Computed values

compound	symmetry	system	method	remark	result	experiment
Cu$_{4}$HfZrSe$_{6}$	Pm, monoclinic	+1.6% uniaxial deformation along [010]	MN15	-	theoretical smallest direct gap 2.820 eV	-
LiBi4Ta3O14	C2/c	-	MACE-MPA-0 (machine-learned potential)	-	formation energy -2.31 eV/atom	-
Co$_{4}$Ni	Immm, orthorhombic	-1.6% biaxial strain parallel to (100)	PBEsol	-	net magnetization 1.39 μ_B/atom	-
zinc iodide	-	two-dimensional crystal	r2SCAN	-	average nearest-neighbor distance ⟨d$_{NN}$⟩ 2.852 Å; height difference Δz between the highest and lowest atoms 3.238 Å; a-axis lattice constant 4.066 Å; mean distance d$_{avg}$ of the 6 nearest atoms from the Zn site 2.852 Å	-
TiRhPtCu	Pmmm	at 6 GPa	HSE06	-	atomic volume 13.4 Å³ per atom	-
Ti$_{6}$Al$_{2}$O	P$\bar{3}$m1, trigonal	-	r2SCAN	-	a-axis lattice constant 5.783 Å; unit cell dimension c 4.678 Å; mass per unit volume 4.378 g cm⁻³; average nearest-neighbor distance ⟨d$_{NN}$⟩ 2.259 Å	-
Li$_{3}$NbS$_{2}$Se$_{2}$	Cc, monoclinic	-	AM05	doubtful: a label or description may not fit the structure that was computed	theoretical band-gap energy 2.49 eV	-
Y3Pt2Au3	P-62m	-	PBEsol	-	electronic density of states near the Fermi level (within about 0.2 eV) 0.641 states/eV per atom	-
Sc$_{4}$In$_{3}$Te	Cmmm, orthorhombic	-	r2SCAN	-	electronic density of states near the Fermi level (within about 0.2 eV) 0.679 states/eV per atom	-
D022 VPt$_{3}$	-	antiferromagnetic order between adjacent (110) planes	r2SCAN	-	net magnetization 0.00 μ_B/atom	VPt3 (I4/mmm): saturation moment per atom 0.025 μB (4.2 K, high-field magnetization to 150 kOe)
EuAgTeF	P4/nmm	-	SOGGA	-	theoretical band-gap energy 0.00 eV	-
scheelite-type barium molybdate	-	(001)-plane biaxial strain: +3%, cell clamped out of plane	PET-OMat-S (machine-learned potential)	-	strain energy E$_{s}$ 11.57 meV/atom; mean in-plane stress σ$_{∥}$ (positive = tensile) 3.250 GPa	-
TiVS$_{3}$Se	Pm, monoclinic	-	r2SCAN	-	electronic density of states near the Fermi level (within about 0.2 eV) 0.325 states/eV per atom; spin polarisation in the vicinity of the Fermi level 76.19 %; maximum spin magnetic moment on a single atom 1.191 μ_B	-
Ce$_{2}$AsCl$_{2}$I	P4mm, tetragonal	-	PET-OMat-S (machine-learned potential)	-	G$_{Hill}$ 16.57 GPa; Young's modulus E in the Hill approximation 44.44 GPa; single-crystal elastic constant C11 66.54 GPa; single-crystal elastic constant C12 35.01 GPa; single-crystal elastic constant C13 30.36 GPa; single-crystal elastic constant C33 97.72 GPa	-
Hf$_{2}$InN	R$\bar{3}$m, rhombohedral	+2% [11$\bar{2}$0] uniaxial strain, lateral dimensions fixed	WC	doubtful	⟨v$_{F}$⟩ 4.333 10⁵ m/s	-
Zr2Pt6B	Fm-3m	-	PBEsol	-	theoretical band-gap energy 0.00 eV	-